K2Np3SnS8 (space group R3m) by r2SCAN+rVV10 -> mean atomic volume 30.6 Å3/atom
C6H17Cl2N3O5Pt (space group P-1) by r2SCAN+rVV10 -> mean atomic volume 9.5 Å3/atom; vs experimental value: volume 9.90 Å³/atom (100 K, diffraction)
La2CoRhN (space group P4/mmm) by DFT (r2SCAN) -> mean atomic volume 19.4 Å3/atom
MgRuSi (space group P4/nmm) by DFT (r2SCAN) -> mean atomic volume 16.7 Å3/atom
C7H8N2 (space group I-4) by r2SCAN+rVV10 -> mean atomic volume 8.9 Å3/atom
C8H8N2O (space group P-1) by r2SCAN+rVV10 -> mean atomic volume 8.8 Å3/atom; vs experimental value: volume 9.66 Å³/atom (293 K, diffraction)
Sr3CrSbO7 (space group I4mm) by r2SCAN+U -> mean atomic volume 13.4 Å3/atom
TlHgScF6 (space group P312) by DFT (r2SCAN) -> mean atomic volume 18.7 Å3/atom
VCr14Fe (space group Cmmm) by DFT (r2SCAN) -> mean atomic volume 12.9 Å3/atom
Ba6Sc2Ti4O17 (space group P63/mmc) by DFT (r2SCAN) -> mean atomic volume 14.8 Å3/atom
CsRbB2Br8 (space group P-3) by r2SCAN+rVV10 -> mean atomic volume 32.5 Å3/atom
SrCa2Pd6Pt3 (space group R-3m) by DFT (r2SCAN) -> mean atomic volume 18.6 Å3/atom
TlMnSnBr6 (space group P312) by r2SCAN+U+rVV10 -> mean atomic volume 33.5 Å3/atom
C6H28As4N2O20Zn4 (space group P-1) by r2SCAN+rVV10 -> mean atomic volume 8.7 Å3/atom
ZnTc2O8 (space group P-3m1) by r2SCAN+rVV10 -> mean atomic volume 15.2 Å3/atom
Y6Ge3Se2S (space group C2/m) by DFT (r2SCAN) -> mean atomic volume 24.6 Å3/atom
ScTiCu4ZnAl (space group P4/mmm) by DFT (r2SCAN) -> mean atomic volume 13.8 Å3/atom
ZrMo2B4 (space group Immm) by DFT (r2SCAN) -> mean atomic volume 10.2 Å3/atom
MgZnV2O6 (space group Cm) by r2SCAN+U -> mean atomic volume 13.1 Å3/atom
Rb3LiMn2Br9 (space group P-3m1) by r2SCAN+U+rVV10 -> mean atomic volume 29.1 Å3/atom
FeNi3Rh2 (space group C2/m) by DFT (r2SCAN) -> mean atomic volume 12.2 Å3/atom
BaCaZr2O6 (space group P4/mmm) by DFT (r2SCAN) -> mean atomic volume 14.4 Å3/atom
Cr3Ir7 (space group C2/m) by DFT (r2SCAN) -> mean atomic volume 13.8 Å3/atom
Sc2Mg8Ag (space group P4/mmm) by DFT (r2SCAN) -> mean atomic volume 22.7 Å3/atom